Computed values

Compound; Space group; Theory; Bulk modulus B [GPa]; experiment
GeTi2O6; C2; MACE-MPA-0+D3(BJ) (machine-learned potential); 14; -
tetragonal Ca2TiSnO6; P4/mmm; rigid-ion Morse (force field); 167; -
rhombohedral Hf3Zr2CN4; R3m; PET-OMat-S (machine-learned potential); 242; -
Ag2BiSbS4; C2/m; PET-OMat-S+D3(BJ) (machine-learned potential); 72; -
rutile TiO2; P42/mnm; Buckingham (force field); 237; bulk modulus 210 GPa (rutile)
tetragonal Bi2O2Se; I4/mmm; PBE+D3(BJ); 83; -
L12 Ni3Pt; -; EAM (force field); 211; -
hexagonal InN; P63/mmc; PBE; 148; InN (wurtzite, P63mc): bulk modulus 139 GPa (from measured elastic constants)
rock-salt HfN; Fm-3m; r2SCAN; 292; bulk modulus 260 GPa
rutile FeF2; -; PET-OMat-S (machine-learned potential); 93; bulk modulus 100 GPa (rutile, single crystal, 298 K, isothermal, K' fixed at 4.65, X-ray diffraction compression)
TiTaNb2N4; R-3m; MACE-MPA-0 (machine-learned potential); 314; -
Eu2STe; P4/mmm; MACE-MPA-0 (machine-learned potential); 42; -
beta-brass (CuZn); Pm-3m; LDA; 153; bulk modulus 116.2 GPa (from measured elastic constants)
half-Heusler HfPtGe; -; PET-OMat-S (machine-learned potential); 149; -
hexagonal K3Sb; P63/mmc; PET-OMAD-S+D3(BJ) (machine-learned potential); 14; -
tetragonal Fe2Co3Ni3; P-4m2; MACE-MPA-0 (machine-learned potential); 180; -
HgZnSeTe; R3m; MACE-MPA-0+D3(BJ) (machine-learned potential); 46; -
tetragonal Sn2GeSi; P-4m2; r2SCAN+rVV10; 62; -
B2 YZn; Pm-3m; PBE; 60; bulk modulus 62 GPa
orthorhombic RbY2CuS4; Cmcm; PBEsol; 59; -
trigonal InGaSb2; P3m1; SevenNet-l3i5 (machine-learned potential); 35; -
Cs2CdPbF6; Fm-3m; PET-MAD-S 1.6 (machine-learned potential); 52; -
CdO; F-43m; PET-OMat-S+D3(BJ) (machine-learned potential); 97; CdO (halite, Fm-3m): bulk modulus 148 GPa (static compression)
Sr2PbTiO6; P4/mmm; PBEsol; 148; -